Computed values

## zinc blende CdSe, +2.4% (001) biaxial strain
PBE+D3(BJ) results
V/N: 28.9 Å3/atom
expt.: unstrained CdSe (P63mc): volume = 28.05 Å³/atom (diffraction)

## Mo2GeSi [Fm-3m], on the lattice of Ru2GeSi
GGA-PBE results
magnetic moment per atom: 0.00 μB/atom

## RbNaBr2 [P4/mmm]
WC results
remark: doubtful: it includes the strain energy of another functional's geometry
mixing energy relative to NaBr and RbBr in the Fm-3m structure: 71.56 meV atom⁻¹

## ordered LiI0.75Br0.25 [Pm-3m, no. 221]
DFT-LDA results
remark: doubtful: the cell and its end members may not have kept one structure
mixing energy relative to LiBr and LiI in the Fm-3m structure: 19.84 meV atom⁻¹

## Ti2VCN2 [I4/mmm, no. 139]
r2SCAN meta-GGA results
(ρλ)_ab: 6.218 10⁻¹⁶ Ω m²
out-of-plane (c-axis) ρλ product: 29.57 10⁻¹⁶ Ω m²
polycrystalline Poisson's ratio ν (Hill average): 0.218
v_L (polycrystal): 10.16 km s⁻¹
polycrystalline shear wave velocity: 6.103 km s⁻¹
Debye temperature Θ_D from the average sound velocity: 954.6 K

## rock-salt SrO [Fm-3m], +2.25% biaxial strain in the (001) plane
GGA-PBEsol results
remark: without LO-TO splitting
highest Γ-point phonon frequency: 238 1/cm
expt.: unstrained SrO (Fm-3m): highest zone-centre phonon = 224.2 cm⁻¹ (TO mode)

## ZrHf2C3 [P-3m1, no. 164], lattice parameters set to ZrTa2C3 values
r2SCAN+rVV10 results
density of electronic states g(E) within roughly 0.2 eV on either side of the Fermi level: 0.122 states/eV per atom

## YRh2Si2 [I4/mmm, no. 139]
r2SCAN meta-GGA results
out-of-plane (c-axis) ρλ product: 11.34 10⁻¹⁶ Ω m²

## Zr2Si [I4/mcm, no. 140]
GGA-PBE results
formation energy: -0.80 eV per atom
expt.: formation enthalpy = -208.5 kJ/mol, or -0.7203 eV/atom (tetragonal)

## hcp Sc [P63/mmc, no. 194], at 2 GPa
GGA-PBEsol results
Debye temperature Θ_D from the average sound velocity: 389.8 K
expt.: Sc (P63/mmc) at ambient pressure: Debye temperature = 345.3 K

## RuIrNiAl3 [P4mm]
GGA-PBEsol results
compression modulus: 212 GPa

## NbC2 [P6/mmm, no. 191], lattice parameters set to NbB2 values
r2SCAN meta-GGA results
mean distance to the closest neighbouring atom: 2.008 Å
average C-site bond length (3 nearest neighbors): 1.791 Å

## Al3Ag [P4/mmm]
MACE-MPA-0 (machine-learned potential) results
G_VRH: 21.08 GPa
Young's modulus (Voigt–Reuss–Hill average): 58.57 GPa
c11: 120.8 GPa
c12: 73.79 GPa
c13: 69.47 GPa
c33: 126.1 GPa

## Cr3Si-type Ti3Hg
GGA-PBE results
density of electronic states g(E) within roughly 0.2 eV on either side of the Fermi level: 0.882 states/eV per atom

## InAlN2 [I-42d]
GGA-PBEsol results
remark: without LO-TO splitting
highest Γ-point phonon frequency: 696 1/cm

## Sc2AlN3 [P-3m1, no. 164]
HSE06 hybrid DFT results
theoretical direct band gap: 3.086 eV